According to RPBE, MoSeS (P-6m2) has a theoretical VBM–CBM gap of 0.44 eV. When MoSeS (P3m1) is measured, the optical gap is 1.78 eV (film, 1 layer, 0 K, photoluminescence of the neutral exciton).

According to GW (G₀W₀@PBE), 1T-HfS2 (P-3m1) has a theoretical VBM–CBM gap of 1.66 eV. In experiments on it, the band gap is 1.96 eV.